Crystal, Space group, Method, Remark, Result, lab value
K₂LiFe₃Se₄, Cm, DFT (r2SCAN), -, net magnetic moment 0.00 μB per atom, -
Si, P2/m, DFT (r2SCAN), -, net magnetic moment 0.00 μB per atom, -
RbMnFeS₃, Ama2, DFT (r2SCAN), -, calculated band gap 0.64 eV, -
Fe₇O₁₀, C2/m, DFT (r2SCAN), -, volume 10.9 Å³ per atom, -
Rb₂KGaF₆, R3, hybrid DFT (HSE06), -, calculated least direct gap 8.31 eV, -
KBaFeH₆, F4̄3m, DFT (r2SCAN), -, volume 13.6 Å³ per atom, -
Mn₂(SO₄)₃ (manganese(III) sulfate), R3, r²SCAN+rVV10, -, net magnetic moment 0.12 μB per atom, -
CrVO4-type iron phosphate, -, r²SCAN+U+rVV10, -, largest atomic moment 3.99 μB; magnetisation 0.00 T; lead of parallel spins over the best other order -23 meV per magnetic atom, "FePO4 (Pnma): ordered moment = 4.15 μB (for Fe, at 2 K, by neutron diffraction, on a powder)"
CrCl₃ (chromium(III) chloride), P6₃/mcm, r²SCAN+U, -, volume 25.6 Å³ per atom, CrCl3 (P3212): volume = 22.60 Å³/atom (diffraction)
BaCeYb₂O₅, Cmc2₁, r²SCAN+U, -, volume 16.1 Å³ per atom, -
KCrBr₃, Pnma, hybrid DFT (HSE06), -, net magnetic moment 0.80 μB per atom, -
RaBa2ScS4Cl, I4/mcm, DFT (r2SCAN), -, net magnetic moment 0.00 μB per atom, -
Heusler YPd2Pb, Fm-3m, DFT (r2SCAN), -, net magnetic moment 0.00 μB per atom, -
LuMn₅Bi₆, R3m, DFT (r2SCAN), -, calculated band gap 0.00 eV, -
LiAgCuMnO₄, Pm, r²SCAN+U, the magnetic order is undecided, net magnetic moment 0.25 μB per atom, -
Ag₂PdF₆, P3̄1m, DFT (r2SCAN), -, density 5.68 g/cm³; cohesive energy 3.12 eV/atom, -
BaFe₂OS₂, Pmmn, DFT-PBE, -, largest atomic moment 2.58 μB; magnetisation 0.00 T; lead of parallel spins over the best other order -229 meV per magnetic atom, "ordered moment = 3.17 μB (for Fe, 1.8 K, neutron powder diffraction)"
ScCoSi, Pnma, DFT (r2SCAN), -, volume 14.5 Å³ per atom, -
CNSeCl, Pnma, r²SCAN+D4, -, density 2.62 g/cm³; energy above competing phases 484 meV/atom, -
AsF₅ (arsenic pentafluoride), P6₃/mmc, r²SCAN+D4, -, density 3.32 g/cm³; energy above competing phases -226 meV/atom, -
BaAu₂SiS₄, I4̄2m, hybrid DFT (HSE06), -, volume 22.9 Å³ per atom, -
BeIn₂Te₄, I4̄, hybrid DFT (HSE06), -, calculated band gap 1.73 eV, -
EuNi₂P₂, I4/mmm, DFT-PBE, -, bulk modulus 114 GPa, bulk modulus = 147.9 GPa (high-pressure powder XRD)
Sr₂TiH₆, P3̄m1, DFT-PBE, -, volume 12.3 Å³ per atom, -
Li₃Fe₃GeAs₂, P6̄2m, DFT (r2SCAN), -, formation energy -0.33 eV per atom, -
LaAs (lanthanum arsenide), Cmcm, DFT-PBE, -, formation energy -1.39 eV per atom, "LaAs (NaCl structure, Fm-3m): formation enthalpy = -1.58 eV/atom"
Hf₂TiN₄, Imma, hybrid DFT (HSE06), -, calculated band gap 1.52 eV, -
LaIrC, P4₂/mmc, DFT (r2SCAN), -, density 9.94 g/cm³; energy above competing phases -8 meV/atom; cohesive energy 6.79 eV/atom; states at Fermi level 0.35 per eV per atom, -
NaTiH₄, P6̄, "PET-OMat, harmonic (on a structure that the potential relaxed and DFT didn't)", -, "lowest optical phonon at Γ (negative if imaginary) by a learned potential 77 cm⁻¹; highest phonon at Γ without the LO shift by a learned potential 1355 cm⁻¹; lowest phonon among the waves that double the cell (negative if imaginary) by a learned potential 69 cm⁻¹; most imaginary phonon (negative, or 0 if there is none) by a learned potential 0 cm⁻¹; top of the phonon spectrum by a learned potential 1355 cm⁻¹; mean phonon frequency by a learned potential 726 cm⁻¹", -
TlAcTe₂, R3̄m, optB88-vdW, -, calculated band gap 1.33 eV, -
Mn(OH)F, Pmn2₁, a study of an altermagnet's splitting in HSE06 (with r²SCAN+U's k-mesh correction), from a coarse k-mesh, mean altermagnetic splitting in HSE06 0.041 eV, -
BaGd₂O₄, Pnma, hybrid DFT (HSE06), -, volume 16.1 Å³ per atom, -